Simulation summary

When Sr2ZrTiO6 [P4/m] is calculated with MACE-MPA-0+D3(BJ) (machine-learned potential), the V/N is 13 Å³/atom. When SnGe [Pmma] is calculated with DFT (PBE), the V/N is 31 Å³/atom. We ran PET-OMat-S (machine-learned potential) on Mo$_{6}$Ti [C2/m] and found that its V/N is 16 Å³/atom. We ran DFT (PBEsol) on Hg5S2Se2Te [Imm2] and found that its V/N is 29 Å³/atom. We ran DFT (PBEsol) on CuAu-ordered GaAlN$_{2}$ and found that its V/N is 11 Å³/atom. When Zn$_{2}$Mg$_{3}$CdSe$_{6}$ [P3m1] is calculated with DFT-LDA, the V/N is 24 Å³/atom. When EuCa [P-6m2] is calculated with DFT (PBE), the V/N is 42 Å³/atom. We ran SevenNet-l3i5 (machine-learned potential) on BiCs$_{3}$SbBr$_{9}$ [P3m1] and found that its V/N is 42 Å³/atom. We ran PET-OMat-S (machine-learned potential) on MgSr [Cmmm] and found that its V/N is 36 Å³/atom. In the lab, Ag2Te (P21/c) shows a volume of 22.56 Å³/atom (297 K, diffraction). When β-Ag$_{2}$Te is calculated with r2SCAN meta-GGA, the V/N is 23 Å³/atom. When AlCuNi$_{2}$ [Pmm2] is calculated with EAM (force field) (remark: doubtful: it relaxed to a cell whose proportions differ from the given one's by over 8%), the V/N is 13 Å³/atom. Measurements on GaAs (F-43m) find a volume of 22.59 Å³/atom (diffraction). We ran DFT (PBE) on zinc-blende GaAs [F-43m] and found that its V/N is 24 Å³/atom. We ran PBE+D3(BJ) on WSnNb$_{2}$S$_{4}$Se$_{4}$ [Pmm2] and found that its V/N is 20 Å³/atom. When Fe3W [Fm-3m] is calculated with MACE-MPA-0 (machine-learned potential), the V/N is 12 Å³/atom. We ran SevenNet-0 (machine-learned potential) on SnSi$_{2}$Ge$_{3}$ [Imm2] and found that its V/N is 24 Å³/atom. When GaIn$_{4}$La$_{3}$ [I4/mcm] is calculated with optB88-vdW, the V/N is 29 Å³/atom. Experiment gives BP (F-43m) a volume of 11.77 Å³/atom (diffraction). We ran r2SCAN meta-GGA on cubic BP and found that its V/N is 12 Å³/atom. When KCs$_{3}$Se$_{6}$ [Cm] is calculated with DFT (PBE), the V/N is 39 Å³/atom. When PbSnSe$_{2}$ [P4/mmm] is calculated with DFT (PBE), the V/N is 29 Å³/atom. In the lab, Y2Si2O7 (C2/m) shows a volume of 12.91 Å³/atom (100 K, diffraction). We ran MACE-MPA-0+D3(BJ) (machine-learned potential) on β-Y$_{2}$Si$_{2}$O$_{7}$ [C2/m] and found that its V/N is 13 Å³/atom. In experiments on NiFe (P4/mmm), the volume is 11.49 Å³/atom (diffraction). When NiFe [R-3m] is calculated with DFT (PBEsol), the V/N is 11 Å³/atom. Experiment gives GaCsS2 (C2/c) a volume of 30.83 Å³/atom (diffraction). We ran PET-OMat-S+D3(BJ) (machine-learned potential) on GaCsS$_{2}$-mC16 and found that its V/N is 31 Å³/atom. We ran r2SCAN meta-GGA on V$_{2}$WTiGe$_{8}$ [C222] and found that its V/N is 15 Å³/atom. When Cd2ZnTe3 [P3m1] is calculated with bond-order (force field), the V/N is 32 Å³/atom.